Simulation summary

| compound | symmetry | system | method | atomic volume [A^3/atom] | measured |
|---|---|---|---|---|---|
| fcc Ir | Fm-3m | -0.8% biaxial strain in the (111) plane | GFN1-xTB (tight binding) | 15.1 | unstrained Ir (Fm-3m): volume = 14.15 Å³/atom (diffraction) |